Simulation summary

Within r2SCAN+rVV10, GaC [P-1, no. 2] is found to have a density of 4.87 g/cm³, an energy above competing phases of 32 meV/atom, a cohesive energy of 5.34 eV/atom and a states at Fermi level of 0.10 per eV per atom.
Within r2SCAN, ZnHf2O5 [Cmc21, no. 36] is found to have a formation energy of -3.22 eV per atom.
Ti3CoC4 [Cmmm] was studied in r2SCAN, where its largest atomic moment equals 0.39 μB, its magnetisation equals 0.00 T, its size of the spin polarisation at Fermi level equals 0.00 % and its lead of parallel spins over the best other order equals -9 meV per magnetic atom.
Be6Al2O9(11-20) surface [P-31m, no. 162] was studied in r2SCAN, where its ionization potential equals 6.14 eV.
MnScTiS4(110) surface [Imma, no. 74] was studied in r2SCAN, where its surface energy equals 0.62 J/m².
Within PBEsol, Pt2Al3Si [Pn-3m, no. 224] is found to have a bulk modulus of 152 GPa.
Within HSE06, Cs2Mn2InAsF6 [C2221, no. 20] is found to have a mean altermagnetic splitting in HSE06 of 0.129 eV.
Within PBEsol+DMFT at 600 K with a fixed double counting, paramagnetic, MnRu3Si4 [R3, no. 146] (double counting: fixed, bands: pbesol, kelvin: 600) is found to have a paramagnet's gap by DMFT of 0.0 eV, a mass enhancement by DMFT of 2.49, an electronic heat capacity coefficient γ by DMFT, per formula unit of 39.0 mJ/(mol K²), a lasting local moment by DMFT of 1.73 μB and an instantaneous local moment by DMFT of 2.47 μB.
Pb4Fe3ScO4(BO3)4 [P21/c, no. 14] was studied in r2SCAN+U+rVV10, where its formation energy equals -2.17 eV per atom.
Measurements on Sb2Te3 (R-3m) find a volume of 31.24 Å³/atom (diffraction). Within r2SCAN+rVV10, Sb2Te3 (antimony tritelluride) [Pnma, no. 62] is found to have a volume of 33.7 Å³ per atom.
Within r2SCAN, LiMn2Sn [I4/mmm, no. 139] is found to have a net magnetic moment of 0.00 μB per atom.
TaRe2Si [Fm-3m, no. 225] was studied in r2SCAN, where its volume equals 14.7 Å³ per atom.
Rh4O3 [R32] (no spin) was studied in r2SCAN, where its density equals 9.34 g/cm³, its cohesive energy equals 4.83 eV/atom and its states at Fermi level equals 0.537 per eV per atom.
BaMn4As2Te2 [I4/mmm, no. 139] was studied in r2SCAN+rVV10, where its shear modulus equals 21 GPa and its Young's modulus equals 51 GPa.
BeSiN2 [Pmc21] was studied in r2SCAN, where its shear modulus equals 189.4 GPa and its Young's modulus equals 450 GPa.
Within r2SCAN, Ti3NbFe6Sb4(010) surface [Cmm2, no. 35] is found to have a surface energy of 1.47 J/m².